[PBEsol] Ga₄Al₂P₃As₃ (P1), ε_[010] = -1%, uniaxial: V/N = 21.3 Å3/atom
[PET-OMAD-S (machine-learned potential)] ZnCdPb₆Se₈ (P2/m), -1.5% (001) biaxial strain: V/N = 25.8 Å3/atom
[MACE-MPA-0 (machine-learned potential)] ScSi2TaO8 (I-4m2), +0.75% biaxial strain in the (110) plane: V/N = 10.8 Å3/atom
[PBEsol] B2 AgCl: V/N = 18.7 Å3/atom; vs experiment: AgCl (Fm-3m): volume 21.33 Å³/atom (diffraction)